K₂TlI₃ (potassium thallium iodide) (space group Immm)
functional: r²SCAN
orientationally averaged electronic relative permittivity εr,∞: 3.428
n_avg (long-wavelength limit, mean over directions): 1.852

baddeleyite-type TiO2 (space group P21/c), +1.5% biaxial strain in the (001) plane
functional: HSE
theoretical energy gap: 4.05 eV
observed: unstrained TiO2 (anatase, I41/amd): band gap 3.14 eV (powder, single-beam photoacoustic spectroscopy)

Au-Ag-Ni-In compound Au₂AgNiIn₂ (space group C2)
functional: MACE-MPA-0 (machine-learned potential)
volume: 18.9 Å³ per atom

Ca-Li-Sc-In compound CaLiScIn (space group F4̄3m)
functional: BEEF-vdW
volume: 25.2 Å³ per atom

Ti-Ru-Ir-Al compound TiRu₂IrAl₂ (space group Cmmm)
functional: optPBE-vdW
volume: 14.1 Å³ per atom

Ga₂B₃P₅ (space group Imm2)
functional: GGA-PBEsol
Debye temperature derived from elastic moduli: 673.5 K

Sc2TiN2 (space group R-3m)
functional: GGA-PBEsol
remark: without LO-TO splitting
top zone-centre optical mode: 566 cm-1

CaHgO₂ (calcium mercury oxide) (space group P6₃/mmc)
functional: vdW-DF2
electron effective mass m*: 0.54 mₑ

Mn-Fe-Ir-Sn compound MnFeIrSn (space group Pmmm)
functional: MS-B86bl
electronic DOS in a window of about ±0.2 eV centered on the Fermi energy: 0.536 states/eV per atom
mean Fermi velocity ⟨vF⟩: 3.784 10⁵ m/s
spin polarisation of the electronic states near the Fermi level: -42.13 %
highest spin moment of any atom: 3.506 Bohr magnetons

SrAl₂SnSi (strontium aluminum tin silicide) (space group I4mm)
functional: LDA
volume: 22.2 Å³ per atom

Rb₂ZrClI₃Br₂ (space group Cm)
functional: r²SCAN+rVV10+SOC
remark: doubtful: the cell and its end members may not have kept one structure
mixing enthalpy with respect to I4mm Rb₂ZrClBr₅ and I4mm Rb₂ZrClI₅: -6.573 meV per atom

chalcopyrite cadmium silicon diarsenide, +1.5% shear strain between [110] and [001]
functional: GGA-PBEsol
lowest q = 0 optical phonon frequency ν_opt (minus sign if imaginary): 44.89 cm-1

barium titanium trisulfide (BaTiS₃) (space group Cmmm)
functional: HSE
ΔHf: -1.78 eV/atom

V-Ti-Rh compound VTiRh₆ (space group P4/mmm)
functional: HSE
theoretical energy gap: 0.00 eV

KZn₂AlO₄ (potassium zinc aluminum oxide) (space group I4̄2m)
functional: PBEsol on HSE06 bands + spin-orbit coupling
mean mobility of electrons over crystal directions at 300 K: 134.6 cm²/Vs
μn (⊥ c, T = 300 K): 144.5 cm²/Vs
c-axis component of the electron mobility tensor at 300 K: 114.8 cm²/Vs

Cu₂InN (copper indium nitride) (space group R3̄m)
functional: r²SCAN
volume: 13.5 Å³ per atom

Sc4Si3GeO14 (space group Pm)
functional: MACE-MPA-0 (machine-learned potential)
B0: 111 GPa

Ti-V compound TiV₃ (space group P4/mmm), on the lattice of TiNb3
functional: LDA
electronic DOS in a window of about ±0.2 eV centered on the Fermi energy: 2.432 states/eV per atom
mean Fermi velocity ⟨vF⟩: 2.561 10⁵ m/s
highest spin moment of any atom: 0.001 Bohr magnetons

SrB₂PtO₆ (space group R3̄)
functional: GGA-PBEsol
lowest q = 0 optical phonon frequency ν_opt (minus sign if imaginary): 118.7 cm-1
orientationally averaged electronic relative permittivity εr,∞: 4.483
n_avg (long-wavelength limit, mean over directions): 2.117
optical birefringence (extraordinary minus ordinary): -0.414

AlInSi₂S₆ (space group Cm), +2.4% uniaxial strain along [100], other dimensions held
functional: MACE-MPA-0+D3(BJ) (machine-learned potential)
lowest q = 0 optical phonon frequency ν_opt (minus sign if imaginary): 48.56 cm-1

Ta-Nb-Mo-W compound Ta₄Nb₂MoW₅ (space group I4mm)
functional: r²SCAN
ΔHf: -0.09 eV/atom

CdHgZn4S2Te4 (space group C222)
functional: vdW-DF3-opt2
ΔHf: -0.43 eV/atom

cubic perovskite BaMoO₃ (space group Pm3̄m), +1% uniaxial strain along [001], other dimensions held
functional: PET-OMat-S (machine-learned potential)
remark: without LO-TO splitting
top zone-centre optical mode: 463 cm-1

lanthanum yttriate (LaYO₃) (space group P2₁/m)
functional: r²SCAN
lowest q = 0 optical phonon frequency ν_opt (minus sign if imaginary): 92.55 cm-1
orientationally averaged electronic relative permittivity εr,∞: 3.531
n_avg (long-wavelength limit, mean over directions): 1.879